| Compound | Space group | System | lab value | Functional | Result |
|---|---|---|---|---|---|
| Ga<sub>3</sub>NP<sub>2</sub> | Imm2 | - | - | HSE06@PBE | computed VBM–CBM gap 1.13 eV |
| Ga<sub>3</sub>As<sub>2</sub>Sb | I-4m2 | - | - | LDA | formation enthalpy -0.22 eV per atom |
| AlBAs<sub>2</sub> | R3m | -1.5% biaxial strain in the (0001) plane | - | PBEsol | elastic-constant Debye temperature T<sub>D</sub> 476.3 K |
| TiWCuNi | F-43m | - | - | PET-OMat-S (machine-learned potential) | formation enthalpy 0.15 eV per atom |
| fluorite-type NbH2 | Fm-3m | +1.2% uniaxial strain along [001] | - | r2SCAN | basal-plane ρλ 8.416 10⁻¹⁶ Ω m²; ρλ along the c-axis 7.707 10⁻¹⁶ Ω m²; E<sub>strained</sub> − E<sub>unstrained</sub> 0.685 meV per atom; σ (uniaxial, tension positive) 2.312 GPa |
| TiTa2VC4 | P4/mmm | - | - | PBEsol | average DOS within approximately ±0.2 eV of the Fermi level 0.395 states/eV per atom; Hill-averaged shear modulus G<sub>H</sub> 231.2 GPa; polycrystalline Young's modulus (Hill) 558.7 GPa; second-order elastic constant C<sub>11</sub> 717.7 GPa; second-order elastic constant C<sub>12</sub> 122.4 GPa; second-order elastic constant C<sub>13</sub> 117.3 GPa |
| Ti<sub>3</sub>CN<sub>2</sub> | P-3m1 | - | - | r2SCAN+D3(BJ) | volume per atom 9.6 Å³/atom |
| α-tin | - | - | a = 6.47 Å (α, gray, diamond cubic, 291 K), density 5769 kg/m³ (α (grey tin), cubic) | r2SCAN | lattice parameter along the a axis 6.568 Å; density ρ 5.566 g cm⁻³; mean distance to the closest neighbouring atom 2.844 Å; smallest separation between any tin atom and another atom 2.844 Å |
| cubic zirconium nitride | - | at 8 GPa | ZrN (Fm-3m) at ambient pressure: electron–phonon coupling constant 0.67 | r2SCAN | EPC constant λ 0.794; electron MFP at 300 K 5.342 nm |
| InAlP<sub>2</sub> | P3m1 | -4.5% biaxial strain in the (0001) plane | In0.5Al0.5P (zincblende random alloy, F-43m): smallest direct gap 2.6 eV (film, low-temperature optical absorption) | B3LYP | computed minimum direct band gap 2.532 eV |
| Ga<sub>2</sub>AlP<sub>2</sub>Sb | P3m1 | - | - | PBEsol | volume per atom 22.9 Å³/atom |
| CaZn<sub>2</sub>Sb<sub>2</sub> | P-3m1 | - | volume 25.50 Å³/atom (diffraction) | PET-OMAD-S (machine-learned potential) | volume per atom 24.7 Å³/atom |